PBE+U run on Li2MoO3(TeO3) [P2_1/c, #14] finished: cell volume per atom = 13 Å3/atom; vs lab value: volume 12.17 Å³/atom (293 K, diffraction)
r²SCAN0 run on cubic zirconium nitride finished: K_0 = 282 GPa; vs lab value: bulk modulus 248 GPa
optB86b-vdW run on thallium [P6_3/mmc, #194] finished: modulus of elasticity in shear (isotropic) = 7.03 GPa, orientation-averaged Young's modulus = 19.7 GPa, isotropic Poisson ratio ν = 0.401, elastic constant C11 = 39.5 GPa, elastic constant C12 = 30.9 GPa, elastic constant C13 = 25.7 GPa; vs lab value: shear modulus 2.67 GPa, Young's modulus 7.8 GPa, Poisson's ratio 0.45 (α-Tl, hcp), C11 40.8 GPa (single crystal, 300 K, ultrasonic pulse-echo), C12 36.6 GPa (α-Tl, hcp), C13 29 GPa (single crystal, 300 K, ultrasonic pulse-echo)
r2SCAN run on hambergite (Be2(BO3)(OH)), cell and ions relaxed in r2SCAN+rVV10 finished: optical dielectric constant = 2.56
MS2, Reuss's bound, as under hydrostatic pressure run on stibnite Sb2S3 [Pnma] finished: K_0 = 20 GPa; vs lab value: bulk modulus 26.9 GPa
revTPSS run on spinel mercury chromium selenide finished: cell volume per atom = 22 Å3/atom
r2SCAN run on Cu3N [Pm-3m] (remark: from a repeat of the vibrations alone; the highest polar mode's) finished: long-wavelength transverse optical (TO) phonon frequency = 666 cm-1
r²SCAN0 run on chalcopyrite CuGaS2 [I-42d] finished: lattice parameter a = 5.336 Å, c-axis lattice parameter = 10.474 Å; vs lab value: a = 5.35, c = 10.46 Å (chalcopyrite, 298 K)